Calculated properties

Experiment gives unstrained CuSiO3 (dehydrated dioptase, R-3) a band gap of 3.52 eV (powder, 300 K, UV-VIS reflectance).
Task: estimate the LC-ωPBE result for CuSiO3 (space group Pmma) (+1.5% uniaxial strain along [010]) (remark: not the ground state).
Answer: calculated band gap 9.01 eV

In experiments on GaP (P63mc), the band gap is 2.19 eV (nanostructure, film, 10 K, photoluminescence excitation).
Q: What does M06-SX give for wurtzite GaP (space group P63mc) (+0.75% biaxial strain in the (10-10) plane)?
A: The calculated band gap is 2.15 eV.

In the lab, Bi2Te2Se (R-3m) shows a band gap of 0.3 eV (n-type).
Task: estimate the PBE0 result for tetradymite-type Bi$_2$Te$_2$Se (+1.5% uniaxial strain along [1-100]).
Answer: calculated band gap 1.11 eV

As measured, Ag2HgI4 (I-4) has a band gap of 2.45 eV (nanostructure, diffuse reflectance).
Q: What does rVV10 give for Ag2HgI4 (space group I-42m)?
A: The calculated band gap is 0.74 eV.

Q: What does GGA-PBEsol give for Cs$_2$SnCl$_5$I (space group I4mm)?
A: The calculated band gap is 1.54 eV.

In the lab, KInSe2 (C2/c) shows an optical gap of 2.71 eV (at an unstated temperature, from a Tauc plot of absorption, on a film).
Q: What does GGA-PBEsol give for KInSe$_2$ (space group I$\bar{4}$m2)?
A: The calculated band gap is 0.81 eV.

Q: What does GGA-PBEsol give for NaBiOTe (space group P4/nmm)?
A: The calculated band gap is 0.20 eV.

Q: What does HSE give for Rb$_2$KAu$_3$Bi$_2$ (space group R$\bar{3}$m) (at 2 GPa)?
A: The calculated band gap is 1.31 eV.

Q: What does HSE give for B$_7$NP$_6$ (space group R3) (on the lattice of B7NAs6)?
A: The calculated band gap is 2.45 eV.

Task: estimate the GGA-PBEsol result for Fr$_2$CdH$_4$ (space group I4/mmm).
Answer: calculated band gap 1.31 eV

Q: What does HSE give for TaRuCo (space group P63/mmc) (at 6 GPa)?
A: The calculated band gap is 0.00 eV.

Q: What does r²SCAN+D3(BJ) give for Bi$_2$S$_2$Te (space group C2/m) (+1.5% uniaxial strain along [100])?
A: The calculated band gap is 1.34 eV.

Task: estimate the HSE result for CuAuCdGeS$_3$Te (space group P1) (at 4 GPa) (remark: doubtful: two programs disagree under PBEsol).
Answer: calculated band gap 1.16 eV

Task: estimate the HSE result for Al4P3As (space group P-4m2) (+2% biaxial strain in the (001) plane).
Answer: calculated band gap 2.02 eV

Task: estimate the optB88-vdW result for HfCu$_3$S$_4$ (space group I$\bar{4}$2m).
Answer: calculated band gap 0.00 eV

Q: What does LDA give for VPt (space group P2$_1$/m) (on the lattice of VNi)?
A: The calculated band gap is 0.00 eV.

Task: estimate the HSE result for SrPt$_2$Hg$_3$ (space group P6/mmm) (+3.38% shear strain between [0001] and [11-20]).
Answer: calculated band gap 0.00 eV

Q: What does mBEEF give for K2AgCuTe2 (space group P-6m2)?
A: The calculated band gap is 0.69 eV.

Task: estimate the r²SCAN+D3(BJ) result for ZrSnSSe$_3$ (space group P3m1) (at 1 GPa).
Answer: calculated band gap 0.73 eV

Q: What does GW (G0W0 from HSE06) give for Ga$_2$PSb (space group Cm)?
A: The calculated band gap is 1.29 eV.

Experimentally, unstrained BeSe (adamantine, F-43m) has a band gap of 4.3 eV (300 K).
Q: What does DSH+SOC give for zinc-blende BeSe (space group F-43m) (+1% biaxial strain in the (001) plane, other dimensions held)?
A: The calculated band gap is 3.79 eV.

Q: What does HSE give for CaSc2Au3 (space group P4/mmm)?
A: The calculated band gap is 0.00 eV.

In the lab, unstrained Sc2S3 (Fddd) shows a band gap of 2.8 eV.
Q: What does HSE give for Sc$_2$S$_3$ (space group C2/m) (-2.25% uniaxial strain along [010], other dimensions held)?
A: The calculated band gap is 1.97 eV.

Task: estimate the HSE result for Zn$_2$SbTe (space group Amm2).
Answer: calculated band gap 0.00 eV

Q: What does TASK give for Sr2Ca2Bi2S (space group I4/mmm) (-4.5% uniaxial strain along [001], other dimensions held)?
A: The calculated band gap is 1.59 eV.

Experiment gives unstrained ZrS3 (P21/m) an optical gap of 2.0 eV (rounded literature value).
Q: What does HSE06+D3(BJ) give for ZrS3 (space group P21/m) (+3% uniaxial strain along [010])?
A: The calculated band gap is 2.04 eV.

Task: estimate the HSEsol result for LaIrPt (space group Imma) (on the lattice of LaIrNi).
Answer: calculated band gap 0.00 eV

Task: estimate the GGA-PBEsol result for Sn13C (space group I-4m2).
Answer: calculated band gap 0.00 eV

Experiment gives GeSe2 (amorphous, glass) an optical gap of 2.24 eV (approximate).
Task: estimate the HSE result for GeSe2 (space group I41/amd).
Answer: calculated band gap 0.00 eV

Task: estimate the RS-DDH result for YGa$_2$AlN$_4$ (space group Pm).
Answer: calculated band gap 2.62 eV

Task: estimate the HSE result for MnPSe$_4$ (space group P$\bar{1}$).
Answer: calculated band gap 0.00 eV

Q: What does HSE give for HfZrMn4 (space group F-43m) (+1% uniaxial strain along [110], other dimensions held)?
A: The calculated band gap is 0.00 eV.